First-principles data

Au₃O₂Rb₅(100) surface in Pbam, 7.3 Å film
functional: DFT-HSE06
calculated direct gap E_g,dir: 1.938 eV

Ca2Au2Zn in P4/mbm, (100) surface, 11.0 Å film
functional: DFT-PBEsol
work function Φ: 2.89 eV

HfP₆Y₅ in C2/m, S substitutional on P (site 1 of 2), 1 in 18
functional: DFT-HSE06
remark: doubtful: it includes the strain energy of another functional's geometry
energy of substitution: -1.06 eV

Ni₅Si₂ in Cccm
functional: r2SCAN+rVV10
formation energy per atom: -0.44 eV/atom
experiment: Ni5Si2 (P321): formation enthalpy = -302 kJ/mol (298 K)

Ag₅Cu₃ in Cm, neutral Cu vacancy (next to 8 Ag and 4 Cu), 32-atom cell
functional: DFT-r2SCAN
average nearest-neighbor outward relaxation at the defect site: -0.003 angstrom
largest displacement magnitude among host-lattice atoms: 0.029 angstrom

Au₂BiCu₂Sn₃(112̄0) surface in P3m1, 4.3 Å film
functional: DFT-r2SCAN
average distance from each atom to its closest neighbor: 2.594 angstrom
slab thickness d between the centres of the outermost atoms: 2.576 angstrom
shortest interatomic distance: 2.548 angstrom

Cs₂In₄KO₄Rb in P1
functional: DFT-HSE06
V/N: 26.8 Å³/atom

MgPb₂S₃SnTe in P1̄
functional: DFT-HSE06
calculated VBM–CBM gap: 0.81 eV

Hf₄MgN₅ in I4/m
functional: PET-OMat-S (machine-learned potential)
formation energy per atom: -1.72 eV/atom

Pd₂PtTe₆, (112̄0)-oriented film, about 10 Å thick ({10-10} on the underlying hexagonal axes)
functional: DFT-PBEsol
calculated VBM–CBM gap: 0.00 eV

GaIn₂Mg₃, (010)-oriented film, about 14 Å thick ({110} on the underlying tetragonal axes), with Ge for the outermost Ga
functional: DFT-r2SCAN
work function Φ: 3.78 eV

Ge₂Ni₄Sc₃Si₂ in Immm
functional: DFT-HSE06
average DOS within approximately ±0.4 eV of the Fermi level: 0.309 states/eV per atom

Ge₇S₃Se₄ in Cm, neutral Se-on-S antisite (site 1 of 3), 42-atom cell
functional: DFT-HSE06
calculated widest gap in the density of states around E_F: 0.409 eV
calculated energy gap between occupied and unoccupied states: 0.409 eV

MoO3-II in P21/m, Au substituting for Mo, 1 in 8
functional: DFT (LDA)
total spin magnetic moment of the cell: 0.999 Bohr magnetons
maximum local spin moment: 0.668 Bohr magnetons

Au₂TiZn₂(001) surface in Cmcm, 4.3 Å film
functional: r2SCAN+SOC
work function Φ: 4.50 eV

CCo₃CuLa in P6/mmm, B substitutional on C, 1 in 6
functional: DFT-PBEsol
average DOS within approximately ±0.4 eV of the Fermi level: 0.968 states/eV per atom

S₅Sn₂Te₃W₂ in P1
functional: BEEF-vdW
remark: doubtful: it includes the strain energy of another functional's geometry
energy of mixing ΔE_mix (reference states: WSnTe₄ and WSnS₄, both in space group Cm): -7.495 meV atom⁻¹

Ti3AlN in Cmcm
functional: DFT-r2SCAN
formation energy per atom: -1.10 eV/atom

Cs₂NiRh₂S₄, (110)-oriented film, about 8 Å thick (on the ordered crystal's own axes), with O for the outermost S
functional: DFT-HSE06
calculated VBM–CBM gap: 0.00 eV

AsCuGa₂Te₂, (100)-oriented film, about 10 Å thick (on the ordered crystal's own axes)
functional: DFT-HSE06
calculated direct gap E_g,dir: 0.410 eV

Al₂CoNi₂Ti(010) surface in Cmmm, 12.4 Å film
functional: HISS
remark: doubtful: it includes the strain energy of another functional's geometry
surface energy: 1.52 J m-2

Ba₂O₈Sr₄Ti in I4/mmm
functional: DFT-HSE06
crystal density: 4.938 g cm⁻³
average distance from each atom to its closest neighbor: 2.315 angstrom
lattice parameter a: 7.223 angstrom
c-axis lattice parameter: 10.33 angstrom
average bond length from Sr to its 6 closest atoms: 2.597 angstrom
average bond length from Ba to its 6 closest atoms: 2.602 angstrom

FeMn₂Ni₄Pt in Cmmm
functional: MACE-MPA-0 (machine-learned potential)
remark: doubtful: it relaxed to a cell whose proportions differ from the given one's by over 8%
formation energy per atom: -0.09 eV/atom

AgSc₆Zr₂, (101̄0)-oriented film, about 15 Å thick (on the ordered crystal's own axes)
functional: DFT-HSE06
average DOS within approximately ±0.2 eV of the Fermi level: 1.089 states/eV per atom

Zr2CoNiGe2 in P-4m2
functional: DFT-PBEsol
V/N: 15.3 Å³/atom

C₅NbTa₂V₂ in I4/mmm
functional: r2SCAN+SOC
V/N: 10.4 Å³/atom

Cu4GaTe5 in R3m
functional: PET-OMAD-S (machine-learned potential)
remark: without LO-TO splitting
highest Γ-point phonon frequency: 235 1/cm

Fe₄Ni₄Pt₅ in P1̄, neutral Fe-on-Pt antisite (next to 4 Fe and 8 Pt), 26-atom cell, from the pure elements
functional: DFT-PBEsol
E_f: 0.13 eV

Ba₅Ca(010) surface in Amm2, 6.4 Å film
functional: DFT-PBEsol
remark: doubtful: the cells may differ in a second way, such as a distortion that only some of them made, so their differences needn't come from the stated change
surface energy: 0.40 J m-2

MgSi₂SrZn₂(112̄0) surface in P3̄m1, 8.4 Å film
functional: WC
work function Φ: 3.39 eV

ordered PbS₀.₁₂₅Te₀.₈₇₅ in P1̄, Sb substitutional on Pb (site 2 of 4), 1 in 16
functional: DFT-HSE06
energy of substitution: 1.55 eV

Li₂O₃Pt in C2/m
functional: DFT-r2SCAN
calculated direct gap E_g,dir: 2.436 eV
experiment: band gap = 2.3 eV (UV-visible reflectance)